First-principles data

* CsCl-type PdMg (Pm-3m, No. 221): GGA-PBEsol volume 15.5 Å³ per atom; vs expt.: volume 15.19 Å³/atom (diffraction)
* AgSn (I4_1/amd, No. 141): DFT-LDA volume 20.4 Å³ per atom
* TaTiC2 (P4/mmm, No. 123): PET-MAD-S 1.6 (machine-learned potential) volume 10.7 Å³ per atom
* TiMoN2 (P-6m2, No. 187): PET-OMAD-S (machine-learned potential) volume 9.6 Å³ per atom
* calcium dicarbide (I4/mmm, No. 139), under 15 GPa pressure: SCAN volume 13.4 Å³ per atom; vs expt.: CaC2 (P-1) at ambient pressure: volume 16.32 Å³/atom (diffraction)
* zinc-blende AlAs (F-43m): PET-MAD-S 1.6+D3(BJ) (machine-learned potential) volume 22.6 Å³ per atom; vs expt.: volume 22.67 Å³/atom (diffraction)
* Hg2S (Pn-3m, No. 224): LAK volume 39.4 Å³ per atom
* BN (F-43m): PET-MAD-S 1.6 (machine-learned potential) volume 5.9 Å³ per atom; vs expt.: volume 5.91 Å³/atom (diffraction)
* fcc iridium, under 12 GPa pressure: PET-OMAD-S (machine-learned potential) volume 13.6 Å³ per atom; vs expt.: Ir (Fm-3m) at ambient pressure: volume 14.15 Å³/atom (diffraction)
* TiS2 (I41/amd): GFN1-xTB (tight binding) (remark: doubtful: it relaxed to a cell whose proportions differ from the given one's by over 8%) volume 19.9 Å³ per atom; vs expt.: TiS2 (C2/m): volume 39.12 Å³/atom (diffraction)
* half-Heusler VFeSb: GGA-PBEsol volume 15.6 Å³ per atom
* TaMoC2 (P-6m2, No. 187): SevenNet-l3i5 (machine-learned potential) volume 11.0 Å³ per atom
* zinc-blende boron monophosphide: r²SCAN volume 11.6 Å³ per atom; vs expt.: volume 11.68 Å³/atom (diffraction)
* B11 ZrAg (P4/nmm), at 9 GPa: MEAM (force field) volume 18.5 Å³ per atom; vs expt.: ZrAg (P4/nmm) at ambient pressure: volume 19.85 Å³/atom (diffraction)
* B3 aluminum monophosphide: GGA-PBE volume 20.9 Å³ per atom
* hexagonal LiO (P63/mmc), at 3 GPa: r²SCAN+rVV10 volume 7.6 Å³ per atom; vs expt.: LiO (P63/mmc) at ambient pressure: volume 8.37 Å³/atom (diffraction)